According to DFT (PBE), orthorhombic Ti<sub>2</sub>ScKO<sub>6</sub> [Pmm2, No. 25] (remark: doubtful) has a m<sub>h</sub>* (harmonic average over directions) of 2.362 m0. At the GW (G₀W₀@PBE) level, tetragonal Al<sub>5</sub>P<sub>4</sub>As [I-4, No. 82] (-3% biaxial strain parallel to (001)) shows a computed energy gap of 2.01 eV. At the DFT (PBEsol) level, monoclinic ZnCd<sub>2</sub>MgS<sub>4</sub> [Cm, No. 8] shows a m<sub>h</sub>* (harmonic average over directions) of 0.402 m0. According to WC, B2 RuTa [Pm-3m] has a density of states N(E) averaged over approximately E<sub>F</sub> ± 0.2 eV of 1.559 states/eV per atom and an average v<sub>F</sub> of 3.021 10⁵ m/s. At the DFT-LDA level, trigonal In<sub>3</sub>PAsSb [P3m1, No. 156] shows a formation energy from the elements of -0.14 eV per atom. Experiment gives SnO2 (P42/mnm) a C33 of 449.6 GPa (cassiterite (rutile structure), 298 K), a C44 of 103.1 GPa (cassiterite (rutile structure), 298 K) and a Poisson's ratio of 0.29 (single crystal, Voigt-Reuss-Hill average of ultrasonic elastic constants). At the r2SCAN meta-GGA level, tetragonal rutile SnO<sub>2</sub> shows an elastic stiffness c33 of 439.4 GPa, an elastic stiffness c44 of 100.7 GPa and a polycrystalline Poisson's ratio ν (Hill average) of 0.292. At the SCAN level, rhombohedral ZrV<sub>4</sub>CN<sub>4</sub> [R3m, No. 160] (P = 7.5 GPa) shows a density of states N(E) averaged over approximately E<sub>F</sub> ± 0.2 eV of 0.627 states/eV per atom. According to DFT (PBEsol), a sheet of Sc<sub>2</sub>SbAsSe<sub>3</sub>Te<sub>3</sub> has a formation energy from the elements of -0.71 eV per atom. According to WC, tetragonal Pd<sub>2</sub>BaAs<sub>2</sub> [P4/mmm, No. 123] (remark: doubtful: it includes the strain energy of another functional's geometry) has a formation energy from the elements of -0.76 eV per atom. As measured, unstrained ZrO2 (P42/nmc) has a volume of 11.13 Å³/atom (diffraction). At the rigid-ion Morse (force field) level, ZrO2 [P42/nmc] (+2% uniaxial strain along [110]) (remark: doubtful) shows a V/N of 11.2 Å^3/atom. At the DFT-LDA level, a sheet of NbHfSeSTe<sub>2</sub> (+1.2% in-plane uniaxial strain perpendicular to the shortest lattice vector) shows a work function φ of 5.01 eV. At the r2SCAN meta-GGA level, monoclinic SnGeSi<sub>4</sub> [Cm, No. 8] (+2.4% [100] uniaxial strain, lateral dimensions fixed) shows a total energy per atom referenced to zero strain of 7.260 meV atom⁻¹ and a uniaxial stress (tension positive) of 3.938 GPa.